DFT results

| formula | space group | system | functional | remark | result | lab value |
|---|---|---|---|---|---|---|
| Ge5SSe2Te2 | R3m | - | ωB97X | doubtful: the k-mesh, or the interpolation on it, may be too coarse | computed minimum direct band gap 6.407 eV | - |
| Li2LuBiTe4 | P2/m | - | HISS+SOC | - | computed minimum direct band gap 1.462 eV; mh* (harmonic average over directions) 0.257 m0 | - |
| CaIrO3-type MgGeO3 | - | uniaxial ε_[010] = +2.25%, ε⊥ = 0 | PBEsol | - | computed minimum direct band gap 2.614 eV | unstrained MgGeO3 (Pbca): optical gap = 5.68 eV (polycrystal, 295 K, diffuse reflectance) |
| KIF2 | P6_3/mmc | (10-10) plane strained biaxially by -3% | GLLB-SC | - | computed minimum direct band gap 3.545 eV | - |